First-principles data

compound  space group  case  observed  functional  result
NaHg2 intermetallic  P6_222  -  -  a learned potential, harmonic, on a structure that the potential relaxed and DFT didn't  wavenumber of the lowest-lying q = 0 optical phonon computed with an ML potential (negative for an unstable mode) -20 cm^-1; highest Γ-point phonon frequency without LO-TO splitting (machine-learning potential) 174 cm^-1; phonon ω_min over cell-doubling q (ML potential, < 0 if imaginary) -16 cm^-1; wavenumber of the largest imaginary mode from a machine-learned force field (written as negative, 0 if absent) -20 cm^-1; highest phonon wavenumber calculated with a machine-learning force field 175 cm^-1
tantalum(V) oxide (Ta2O5)  I4_1/amd  -  -  DD-r2SCANH with spin-orbit coupling  Eg^dir − Eg (DD-r2SCANH) 0.46 eV
silver oxide Ag3O  P6_322  -  Ag3O (P-31m): volume 15.16 Å³/atom (diffraction)  r²SCAN  average volume per atom 15.9 Å^3/atom
CsNaPdP2  Cmcm  -  -  r2SCAN+rVV10  min ω_opt(Γ) -31 cm^-1; highest zone-centre vibrational frequency including the LO shift 500 cm^-1
Bi2Po2Se  R-3m  -  -  r2SCAN+D4  crystal density 8.81 g cm⁻³; signed distance to the hull of all other phases (positive above) -13 meV/atom
YHg  Pm-3m  -  -  r²SCAN  r2SCAN plasma frequency 4.87 eV; r2SCAN resistivity of a square wire of width 8 nm at room temperature 43.4 uOhm cm; electrical resistivity due to phonon scattering at 77 K, calculated with Ziman's formula and the r2SCAN functional 7.08 uOhm cm; temperature coefficient of the phonon-limited resistivity at room temperature in r2SCAN 0.34 % per K; Drude relaxation time at room temperature (r2SCAN) 6.5 fs; resistivity anisotropy ρ_max/ρ_min (r2SCAN) 1
strontium rhodium hydride Sr2RhH5  I4mm  -  -  r2SCAN+rVV10  average volume per atom 13.5 Å^3/atom
tantalum cobalt silicide TaCoSi  Pnma  -  -  r²SCAN  charge-current spin polarization Pj (majority spin positive) 0.0 %; smallest principal plasma frequency 1.18 eV; ωp (maximum over directions) 1.75 eV; resistivity scaling figure of merit ρ0 × λ 55.0 10⁻¹⁶ Ω m²; ρλ along the best axis 41.2 10⁻¹⁶ Ω m²; ρλ figure of merit along the least favorable axis 75.6 10⁻¹⁶ Ω m²
calcium indium arsenide Ca3In2As4  Pnnm  -  Ca3In2As4 (orthorhombic): density 4.69 g/cm³ (calculated from X-ray cell)  r2SCAN+rVV10  crystal density 4.70 g cm⁻³; signed distance to the hull of all other phases (positive above) -16 meV/atom; cohesion energy 3.73 eV/atom
rocksalt silver(I) bromide  -  -  -  HSE06 with spin-orbit coupling  difference between the direct and fundamental band gaps (HSE06+SOC) 1.81 eV; HSE06 band gap reduction due to spin-orbit coupling 0.11 eV
radium cadmium tungsten oxide Ra2CdWO6  Fm-3m  -  -  HSE06  calculated minimum direct band gap 4.78 eV; crystal density 9.31 g cm⁻³; signed distance to the hull of all other phases (positive above) -39 meV/atom
zirconium trisulfide (ZrS3)  P2_1/m  temperature: 300  -  r2SCAN+rVV10  κ_lat along the highest-conductivity axis (T = 300 K, r2SCAN+rVV10) 23.4 W/(m·K); average lattice thermal conductivity κL at room temperature without isotope scattering (Boltzmann transport equation, r2SCAN) 12.57 W/(m·K); 4-phonon to total scattering rate ratio for heat-carrying modes (phonon BTE, r2SCAN, 300 K) 10 %; cutoff MFP giving half of the total lattice thermal conductivity at room temperature by the BTE with the r2SCAN meta-GGA 65.1 nm
scandium magnesium tin carbide Sc2Mg5Sn2C  R-3m  -  -  PBEsol  total magnetic moment per atom 0.00 Bohr magnetons per atom
CeSiO4  Cmcm  -  CeSiO4 (I41/amd): volume 12.49 Å³/atom (diffraction)  r2SCAN+rVV10  average volume per atom 12.5 Å^3/atom
gold scandium indium sulfide Au2ScInS4  P2/m  temperature: 300  -  Boltzmann equation in r2SCAN  average κL at room temperature (BTE, r2SCAN) 6.40 W/(m·K); average frequency-normalised phonon linewidth at room temperature (Boltzmann transport, r2SCAN) 2.2 %; relative coherence contribution to the lattice thermal conductivity at room temperature (BTE, r2SCAN) 3 %
Zn2NCl  I-42d  -  -  r²SCAN  crystal density 4.56 g cm⁻³; signed distance to the hull of all other phases (positive above) 14 meV/atom; cohesion energy 2.89 eV/atom